First-principles data

crystal & space group & case & observed & functional & remark & result \\
\hline
YScN2 & P4/mmm & neutral N interstitial, 32-atom cell & - & r2SCAN & - & maximum displacement of a host atom from its unrelaxed position 0.622 Å \\
Sc2TiSiO7 & Cm & (010) surface, 8.6 Å film & - & WC & doubtful: it includes the strain energy of another functional's geometry & surface energy γ 1.36 J/m^2 \\
rhombohedral Ti$_{2}$Pt$_{2}$GeSi(11$\bar{2}$0) surface & R3m & t$_{film}$ = 4.2 Å & - & PET-MAD-S 1.6 (machine-learned potential) & - & surface energy γ 2.03 J/m^2 \\
AlGaMgO4 & R3m & (11-20) surface, 7.9 Å film & - & LDA & - & conduction band minimum below the vacuum level 3.57 eV \\
orthorhombic HfZrTiN$_{3}$(010) surface & Imm2 & t$_{film}$ = 4.4 Å & - & PBEsol & - & mean NN distance 2.141 Å; extent of the slab's atomic coordinates along the surface normal 2.436 Å; min. internuclear distance 2.106 Å \\
S1 Se1 Te2 Zn4 & Pmm2, No. 25 & - & - & PBE & - & m$_{e}$* 0.10 mₑ \\
Na2PtO2 & Immm & (010) surface, 4.6 Å film & - & PBE & - & calculated E$_{g}$^dir 0.209 eV \\
TiCoCu2 & Pmmm & (110) surface, 8.7 Å film & - & PBE & - & mean NN distance 2.410 Å; extent of the slab's atomic coordinates along the surface normal 6.731 Å; min. internuclear distance 2.367 Å \\
orthorhombic CuInAl & Fmmm & - & - & PBEsol & - & frequency of the lowest Γ-point optical mode (negative values denote imaginary frequencies) 83.11 1/cm \\
TaNbCN & R3m & (11-20) surface, 4.7 Å film & - & PBEsol & - & surface energy γ 3.13 J/m^2 \\
trigonal ordered Ga$_{0.5}$Al$_{0.5}$P(11$\bar{2}$0) surface & P3m1 & t$_{film}$ = 3.9 Å & - & PBEsol & - & E$_{vac}$ − E$_{VBM}$ 5.78 eV \\
pyrite CuS$_{2}$ & - & neutral S vacancy, 24-atom host supercell, S-rich regime & - & PET-OMAD-S (machine-learned potential) & - & formation enthalpy 1.15 eV \\
TaSiC2 & P63mc & neutral Si-on-C antisite (next to 3 Si and 1 Ta), 32-atom cell & - & PBEsol & - & DOS near E$_{F}$ (about ±0.4 eV) 0.323 states/eV per atom \\
monoclinic ordered Sb$_{2}$Se$_{1.5}$S$_{1.5}$ & P2/m & nanosheet, 1L & Sb2Se1.5S1.5 (alloy, Pnma): band gap 1.33 eV (nanostructure, optical absorption) & HSE06 & - & calculated E$_{g}$^dir 1.270 eV \\
hexagonal MoHfS$_{4}$ & P$\bar{6}$m2 & Bi-on-S substitution (next to 3 Mo), dopant: Bi, 25% & - & PBE & - & DOS near E$_{F}$ (about ±0.4 eV) 0.565 states/eV per atom \\
InGaO3 & P63/mmc & Sn substituting for Ga, 1 in 6 & - & PET-MAD-S 1.6+D3(BJ) (machine-learned potential) & - & ΔE$_{sub}$ 1.36 eV \\
NbW2Si6 & C2/m & (001) surface, 9.0 Å film & - & PBE & - & mean NN distance 2.541 Å; extent of the slab's atomic coordinates along the surface normal 8.149 Å; min. internuclear distance 2.455 Å \\
MgGeN2 & R3m & (11-20) surface, 6.4 Å film & - & LDA & doubtful: it includes the strain energy of another functional's geometry & surface energy γ 1.42 J/m^2 \\
Pt & Fm-3m & (111) surface, 6.8 Å film & Pt (Fm-3m): mean surface energy 2.28 J/m² (at the melting point) & MEAM (force field) & - & surface energy γ 1.71 J/m^2 \\
S2 Se1 Te1 Zn4 & P$\bar{4}$2m, No. 111 & - & - & PBEsol & - & hole effective mass m$_{h}$* harmonically averaged over directions 0.249 mₑ; G$_{VRH}$ 29.13 GPa; isotropic Young's modulus in the Voigt–Reuss–Hill (VRH) scheme 76.19 GPa; highest phonon frequency at q = 0 for the cell used in the calculation 284.7 1/cm; enthalpy of mixing ΔH$_{mix}$ from the P$\bar{4}$3m end members Zn$_{4}$Te$_{3}$Se and Zn$_{4}$SeS$_{3}$ 33.76 meV per atom; VRH Poisson's ratio 0.308 \\
TaNbMo2P4 & Amm2 & Hf substituting for Mo (site 1 of 2), 1 in 6 & - & r2SCAN & - & lattice parameter a 3.304 Å; lattice constant b 6.523 Å; unit-cell parameter c 11.45 Å; mean dopant-site bond length (CN = 6) 2.555 Å; volumetric strain based on volume per atom 1.819 % \\
rhombohedral CdMg$_{5}$O$_{6}$ & R3 & - & - & PBEsol & - & E$_{f}$ -2.42 eV atom⁻¹ \\
monoclinic ordered In$_{0.5}$Sc$_{0.5}$N & Cm & neutral N vacancy (site 3 of 6), cell size N$_{atoms}$ = 36 & - & r²SCAN+D3(BJ)-ATM & - & total spin magnetic moment of the cell 1 μB; maximum local spin moment 0.073 μB \\
rhombohedral Ga$_{13}$C$_{2}$(0001) surface & R$\bar{3}$m & t$_{film}$ = 11.9 Å & - & PBE+D3(BJ) & - & DOS near E$_{F}$ (about ±0.2 eV) 0.256 states/eV per atom \\